First-principles data

1. tin diselenide (Fd-3m, #227): HSE06@PBE theoretical min. direct gap 1.137 eV [observed: SnSe2 (CdI2 type (C6), P-3m1): smallest direct gap 1.62 eV (direct transition, optical absorption)]
2. ordered GaTe0.25Se0.75 (P2/m, #10): HSEsol theoretical min. direct gap 1.239 eV
3. ordered GaP0.2As0.8 (R3m, #160), (11-20) surface plane, 8.1 Å film: DFT (LDA) theoretical min. direct gap 1.290 eV [observed: bulk GaP0.2As0.8 (alloy, F-43m): band gap 1.65 eV (300 K, direct, electroreflectance)]
4. HfSnO4 (P-421m), (100) surface, 9.7 Å film: DFT-PBE theoretical min. direct gap 2.389 eV
5. AgAuI2 (R3m, #160), (11-20) surface plane, 6.8 Å film: PBE0@PBE (remark: doubtful: the cells may differ in a second way, such as a distortion that only some of them made, so their differences needn't come from the stated change) theoretical min. direct gap 3.241 eV
6. lonsdaleite silicon, (10-10) surface plane, 9.9 Å film, hydrogen-capped: HSE06@PBE theoretical min. direct gap 1.414 eV [observed: bulk Si (phase not stated): smallest direct gap 3.4 eV (4.2 K, at Γ point)]
7. CdPb4STe4 (R3m, #160), (11-20) surface plane, 4.4 Å film: SCAN theoretical min. direct gap 1.455 eV
8. B3Al2As5 (C2, #5), (100) surface plane, 16.5 Å film: HSE06@PBE theoretical min. direct gap 1.473 eV
9. SnSiO4 (Pmn21), (100) surface, 8.9 Å film: PBEsol+D3(BJ) theoretical min. direct gap 0.541 eV
10. LiAsSe2 (C2/m, #12), (110) surface plane, 10.8 Å film: DFT (LDA) theoretical min. direct gap 0.479 eV [observed: bulk LiAsSe2 (Cc): band gap 1.11 eV (powder)]
11. hexagonal cadmium sulfide: DFT (LDA) theoretical min. direct gap 1.245 eV [observed: band gap 2.45 eV (298 K)]
12. ordered Hf0.5Zr0.5O2 (Pmmn, #59), (010) surface plane, 3.6 Å film: HSE06@PBE theoretical min. direct gap 5.596 eV
13. ordered Rb0.5K0.5Cl (R-3m, #166), (11-20) surface plane, 11.3 Å film: PBE0@PBE theoretical min. direct gap 6.316 eV
14. MgHgO2 (P3m1), (11-20) surface, 6.7 Å film: DFT-PBEsol theoretical min. direct gap 1.568 eV
15. GeSi2N4 (P21/m), (010) surface, 4.4 Å film: WC theoretical min. direct gap 0.752 eV
16. GeBiSbTe4 (P2/m, #10), two-dimensional crystal, 2 layers: rev-vdW-DF2 theoretical min. direct gap 0.501 eV [observed: bulk GeBiSbTe4 (trigonal, R-3m): band gap 0.2 eV]
17. ordered Ga0.25Al0.75As (Cm, #8): DFT (LDA) theoretical min. direct gap 1.015 eV [observed: Ga0.25Al0.75As (alloy, F-43m): smallest direct gap 2.42 eV (300 K, Schottky barrier photoresponse)]
18. Sr2InPO6 (Fm-3m), (110) surface, 8.2 Å film: HSE06@PBE theoretical min. direct gap 1.728 eV
19. SiGeO4 (P21), (100) surface, 4.4 Å film: r²SCAN+D3(BJ) theoretical min. direct gap 5.089 eV
20. calcium carbide (I4/mmm, #139), (001) surface plane, 15.8 Å film: DFT-HSE06 theoretical min. direct gap 2.907 eV
21. Ga2InP3 (Imm2, #44), (010) surface plane, 17.7 Å film: HSE06@PBE theoretical min. direct gap 2.163 eV
22. 6R-lead iodide (R-3m, #166), two-dimensional crystal, 2 layers: HSE06@PBE theoretical min. direct gap 3.127 eV [observed: PbI2 (P63mc): optical gap 2.58 eV (nanostructure, 3 layers, 3 nm, 4 K, exciton photoluminescence peak wavelength)]
23. Zn2AsBr (R3m, #160), (11-20) surface plane, 6.1 Å film: r²SCAN+rVV10 theoretical min. direct gap 1.948 eV
24. ordered Mg0.75Hg0.25S0.25Te0.75 (P3m1, #156), (11-20) surface plane, 6.7 Å film: HSE06@PBE theoretical min. direct gap 2.631 eV
25. ordered Mg0.5Zn0.5O (Ama2, #40), (100) surface plane, 11.5 Å film: DFT-PBE theoretical min. direct gap 1.825 eV [observed: Mg0.5Zn0.5O (alloy, P63mc): band gap 4.5 eV (film)]
26. CoVSi (F-43m, #216): DFT-HSE06 theoretical min. direct gap 2.010 eV
27. Sr2MoRuO6 (I4/m), (100) surface, 11.2 Å film: DFT-PBE theoretical min. direct gap 0.221 eV
28. Cu2Na3F5 (I4/mmm, #139): DFT-PBEsol theoretical min. direct gap 0.873 eV
29. magnesium oxide (Fm-3m, #225), (110) surface plane, 10.4 Å film: DFT-PBE theoretical min. direct gap 2.049 eV [observed: bulk MgO (rock-salt, Fm-3m): band gap 7.8 eV (approximate)]
30. ordered GaP0.25As0.75 (Cm, #8), (010) surface plane, 10.1 Å film: HSE06@PBE theoretical min. direct gap 1.608 eV [observed: GaP0.25As0.75 (alloy, F-43m): band gap 1.72 eV (film, photoluminescence)]
31. Pb2SSe (P4/nmm): DFT (LDA) theoretical min. direct gap 0.200 eV [observed: PbS0.5Se0.5 (alloy, Fm-3m): band gap 0.33 eV (300 K)]
32. ordered W0.5Mo0.5Te2 (Cm, #8): DFT-PBE theoretical min. direct gap 1.030 eV